Simulation summary

With DFT (LDA), we obtain for NbAl2 (I4/mmm) (at 9 GPa) an electronic density of states near the Fermi level (within about 0.2 eV) of 0.677 states/eV per atom and an average Fermi velocity of 4.664 10⁵ m/s.

Calculations on PbS2 (I4/mcm, tetragonal) (biaxial ε∥ = +0.5%, (100) plane) with SevenNet-l3i5 (machine-learned potential) yield an energy difference ΔE with respect to the unstrained lattice of 0.194 meV atom⁻¹ and an average in-plane normal stress (+ tensile, − compressive) of 0.253 GPa.

Calculations on GeSc4Te7 (P-3m1, trigonal) with rev-vdW-DF2 yield an atomic volume of 29 Å³/atom.

Calculations on ordered W0.5Mo0.5N (P3m1, trigonal) with DFT (PBE) yield a lattice parameter a of 2.861 Å, a unit cell dimension c of 11.52 Å, a ρ_calc of 12.52 g cm⁻³ and a mean distance to the closest neighbouring atom of 2.164 Å.

With PBEsol+D3(BJ), we obtain for BiAlO3 (R3m, rhombohedral) (pressurized to 5 GPa) an electron band mass of 0.27 mₑ.

Calculations on Al4Ga4P5As3 (Cm) with GFN1-xTB (tight binding) yield a lowest ω_opt(Γ) (< 0 if imaginary) of 54.02 cm^-1.

Calculations on Ca2CoSi3 (Pnnm) with DFT (PBE) yield a ΔEf of -0.4 eV per atom.

With DFT (PBE), we obtain for AgNiSb2 (P-3m1) a ρ_calc of 8.073 g cm⁻³, a mean distance to the closest neighbouring atom of 2.686 Å, a lattice parameter a of 4.173 Å, a unit cell dimension c of 5.594 Å and a mean bond length between the Ag site and its 8 nearest neighbours of 2.909 Å.

Calculations on YScInN3 (P3m1) with PET-OMAD-S (machine-learned potential) yield a B0 of 176 GPa.

In the lab, GaPO4 (P3121) shows a band gap of 7.1 eV. With DFT (PBEsol), we obtain for α-GaPO4 (P3_121, trigonal) a calculated lowest direct band-gap energy E_dir of 4.493 eV.

Experimentally, unstrained PbTiO3 (tetragonal perovskite, P4mm) has a highest zone-centre phonon of 626.8 cm⁻¹ (ceramic, 300 K, unpolarised Raman). With DFT (PBEsol), we obtain for macedonite (PbTiO3) (biaxial ε∥ = +2%, (001) plane) (remark: doubtful; without LO-TO splitting) a top zone-centre optical mode of 609 cm^-1.

Calculations on La2Au4CdGe (R-3m) with SevenNet-l3i5 (machine-learned potential) (remark: doubtful: it relaxed to a cell whose proportions differ from the given one's by over 8%) yield a lowest ω_opt(Γ) (< 0 if imaginary) of 34.59 cm^-1.

Calculations on AgNSe2 (Imm2) with r2SCAN+D3(BJ) yield an atomic volume of 20 Å³/atom.

Calculations on ordered Si0.5Ge0.5 (Ama2, orthorhombic) (at the lattice parameters of SiSn) with DFT (PBEsol) yield a mean distance to the closest neighbouring atom of 2.560 Å and a mean bond length between the Ge site and its 4 nearest neighbours of 2.613 Å.

Experimentally, SnO2 (P42/mnm) has a shear modulus of 101.7 GPa and a Young's modulus of 236 GPa (298 K). With rigid-ion Morse (force field), we obtain for alpha-PbO2-type SnO2 (Pbcn, orthorhombic) an arithmetic mean of the Voigt and Reuss shear moduli of 110.5 GPa, a VRH Young's modulus of 281.7 GPa and an energy relative to the rutile phase of 21.98 meV atom⁻¹.

With DFT (r2SCAN), we obtain for rock-salt RbBr (Fm-3m) (+1% biaxial strain in the (001) plane) an orientationally averaged effective hole mass (harmonic average) of 1.452 mₑ.

With DFT (LDA), we obtain for Al2PCl (P-6m2, hexagonal) an electronic density of states near the Fermi level (within about 0.2 eV) of 0.277 states/eV per atom.

Measurements on RbC8 (Fddd) find a band gap of 0 eV (a metal, no gap). With PBE+D3(BJ), we obtain for rubidium-intercalated graphite (RbC8) a calculated electronic band gap of 0.0 eV.

In experiments on Y2O3 (Ia-3), the volume is 14.90 Å³/atom (295 K, diffraction). Calculations on Y2O3 (P6/mmm, hexagonal) (input structure in space group P-62m) with DFT (PBEsol) yield an atomic volume of 18 Å³/atom.

Measurements on unstrained BaZrO3 (perovskite, Pm-3m) find a band gap of 5.0 eV (powder, optical spectroscopy). Calculations on cubic BaZrO3 (uniaxial strain ε = +1.6% along [111]) with HSEsol yield a calculated electronic band gap of 4.6 eV.

In experiments on Cr (Im-3m) at ambient pressure, the volume is 11.99 Å³/atom (diffraction). With ADP (force field), we obtain for Cr (Im-3m) (at 3 GPa) an atomic volume of 12 Å³/atom.

With DFT (PBE), we obtain for MgHg5S3Se3 (Pm, monoclinic) (remark: doubtful: it includes the strain energy of another functional's geometry) a ΔEf of -0.4 eV per atom.

Calculations on Ta3TiC4 (Pm-3m, cubic) with MACE-MPA-0 (machine-learned potential) yield an atomic volume of 11 Å³/atom.

With rSCAN, we obtain for LaPdInGa (Cmmm) (remark: doubtful: it includes the strain energy of another functional's geometry) a ΔEf of -0.8 eV per atom.